Computed values

PET-OMAD-S+D3(BJ) (machine-learned potential) predicts that CdK2SiS4 [C2] has a volume of 24 Å³ per atom.
BEEF-vdW predicts that TaTiSe [P4/nmm] has a volume of 19 Å³ per atom.
PBEsol+D3 gives InCsO2 [R-3m] a volume of 16 Å³ per atom.
MACE-MPA-0 (machine-learned potential) predicts that La3As2Bi [P-3m1] has a volume of 32 Å³ per atom.
PBEsol gives W6IrNi [Pm-3] a volume of 15 Å³ per atom.
PET-MAD-S 1.6 (machine-learned potential) predicts that KSnAs [P3m1] has a volume of 31 Å³ per atom. Experiment gives KSnAs (P63mc) a volume of 31.21 Å³/atom (diffraction).
PBEsol predicts that Pb3MgS4 [P3m1] has a volume of 30 Å³ per atom.
rVV10 gives Sn2ZrS5Se [P3m1] a volume of 24 Å³ per atom.
HSE06+D3(BJ) gives Nb2O2I3Br [P1] a volume of 25 Å³ per atom.
HSE06 predicts that Ag2TeI4 [I4/m] (+1.6% biaxial strain in the (100) plane) has a volume of 41 Å³ per atom.
HSE06 gives Al4AsSb3 [Pmm2] a volume of 28 Å³ per atom.
HSE06 predicts that Cu2HgSiSTe3 [Cm] has a volume of 26 Å³ per atom.
PBEsol predicts that CuIrBa2 [Amm2] has a volume of 28 Å³ per atom.
HSE06 gives zinc-blende HgSe [F-43m] a volume of 30 Å³ per atom. When it is measured, the volume is 28.15 Å³/atom (diffraction).
LDA predicts that zircon-type VLuO4 [I41/amd] (pressurized to 6 GPa) has a volume of 12 Å³ per atom. Experiment gives VLuO4 (I41/amd) at ambient pressure a volume of 12.80 Å³/atom (298 K, diffraction).
PET-MAD-S 1.6 (machine-learned potential) predicts that Zn6SeS5 [P31m] has a volume of 20 Å³ per atom.